First-principles data

Compound  Space group  System  Method  Remark  Result  measured
tetragonal Mo2B  -  -  PET-OMAD-S (machine-learned potential)  -  average volume per atom 12 Å3/atom  volume = 12.15 Å³/atom (diffraction)
Au4TiCu  Amm2  (1+1) SL  GGA-PBEsol  -  magnetic moment per atom 0.1 μ_B/atom  -
Ti2Al3Pt3  R-3m  (1+1) SL  PBEsol+DMFT  -  theoretical band-gap energy 0.0 eV  -
CrMnAs2  Pmn21  -  HSE  doubtful: it relaxed to a cell whose proportions differ from the given one's by over 8%  enthalpy of formation -0.4 eV atom⁻¹  -
In2Ga2PN2Sb  C2  1 + 1 superlattice  GGA-PBEsol  -  DOS within ~0.4 eV of EF 0.155 states/eV per atom  -
FeCoZnSi  P4/mmm  1 + 1 superlattice  MS1  doubtful: it includes the strain energy of another functional's geometry  enthalpy of formation -0.2 eV atom⁻¹  -
AgGa3AsPSe2  Pmm2  1 + 1 superlattice  PET-MAD-S 1.6 (machine-learned potential)  -  modulus of rigidity (Hill average) 27.33 GPa; polycrystalline Young's modulus (Hill) 71.32 GPa; ω_max(Γ) of the simulation cell 354.8 cm^-1; polycrystalline Poisson's ratio ν (Hill average) 0.305; longitudinal sound speed in the polycrystalline material 4.324 km/s; speed of sound (shear waves, polycrystal) 2.292 km/s  -
Ba3PtAu8  R-3m  -  GGA-PBEsol  -  DOS within ~0.4 eV of EF 0.457 states/eV per atom  -
GeSeS  P21/c  (2+2) SL  MACE-MPA-0+D3(BJ) (machine-learned potential)  -  average volume per atom 26 Å3/atom  -
TaTi  P4/nmm  (2+2) SL  LDA  -  DOS within ~0.4 eV of EF 1.626 states/eV per atom  -
ZnSiO3  R3c  -  GGA-PBEsol  -  bulk modulus B 248 GPa  ZnSiO3 (clinopyroxene P21/c): bulk modulus = 68 GPa (high-pressure phase)
CuAgP2N4  P2221  (2+2) SL  PET-OMat-S+D3(BJ) (machine-learned potential)  -  bulk modulus B 191 GPa  -
Ga2SnBi2  I4/mmm  -  GGA-PBEsol  -  enthalpy of formation 0.1 eV atom⁻¹  -
delafossite AgInO2  -  -  WC  doubtful: the gap is so narrow that the bands may be inverted  me* 0.27 m0  -
cadmoselite (CdSe)  -  -  PET-OMAD-S (machine-learned potential)  -  modulus of rigidity (Hill average) 14.21 GPa; polycrystalline Young's modulus (Hill) 39.02 GPa; elastic modulus C11 70.71 GPa; elastic modulus C12 44.69 GPa; elastic modulus C13 37.23 GPa; elastic modulus C33 82.00 GPa  shear modulus = 15.3 GPa, Young's modulus = 42 GPa, C11 = 74.6 GPa (hexagonal, 298 K, ultrasound), C12 = 46.1 GPa, C13 = 39.3 GPa (single crystal, 298 K), C33 = 83.6 GPa (hexagonal)
LiYbAg2Sb2  P-3m1  -  HSE  -  average volume per atom 23 Å3/atom  -
SnSeS  P-3m1  (2+2) SL  HSE06+D3  -  average volume per atom 25 Å3/atom  -
Co2NiPdSi4  P1  2 + 2 superlattice  PET-OMat-S (machine-learned potential)  -  enthalpy of formation -0.5 eV atom⁻¹  -
KRbBr2F2  Cmmm  (1+1) SL  r²SCAN  -  average volume per atom 25 Å3/atom  -
CaPtSi  P4/nmm  -  GGA-PBEsol  -  enthalpy of formation -0.8 eV atom⁻¹  -
ordered TaMo1.5W1.5  Pmmn  (2+2) SL  r²SCAN  -  average volume per atom 16 Å3/atom  -
LuScCu2Si2  P-6m2  (2+2) SL  r²SCAN  -  average volume per atom 17 Å3/atom  -
ordered Mg0.5Zn0.5O  P3m1  (3+3) SL  GGA-PBEsol  -  bulk modulus B 131 GPa  -
rock-salt GaTe  Fm-3m  -  LDA  -  DOS within ~0.4 eV of EF 0.419 states/eV per atom  -
PtCu3  I4/mmm  -  r²SCAN  -  enthalpy of formation -0.2 eV atom⁻¹  PtCu3 (Pm-3m): formation enthalpy = -43.2 kJ/mol
Na2NbCl2Br4  C2/m  -  SevenNet-0 (machine-learned potential)  -  ω_max(Γ) of the simulation cell 295.9 cm^-1  -
CoNiInBi  Pmn21  -  vdW-DF-C09  -  DOS within ~0.4 eV of EF 0.927 states/eV per atom  -
ordered Sc3Hf0.5Zr0.5  P-1  (2+2) SL  PET-OMAD-S (machine-learned potential)  -  enthalpy of formation 0.0 eV atom⁻¹  -
CuHg2BSe2S2  C2  (1+1) SL  GGA-PBEsol  -  power reflection coefficient at 589 nm 39.40 %; refractive index n (λ = 589 nm) 3.501; extinction coefficient at 589 nm 1.688; refractive index n (λ = 193 nm) 1.860; extinction coefficient at 193 nm 1.787; strong-absorption edge at α = 10 × 10⁴ cm⁻¹ 1.512 eV  -
inverse Heusler Fe2CoSi  F-43m  -  r²SCAN  -  DOS within ~0.4 eV of EF 0.521 states/eV per atom; spin polarization around the Fermi energy -5.34 %; largest single-site spin moment (m_max) 2.780 Bohr magnetons  -
Ni2AgPb  I4/mmm  -  GGA-PBEsol  -  average volume per atom 15 Å3/atom  -
InHSe  P-1  -  rSCAN  -  theoretical band-gap energy 1.7 eV  -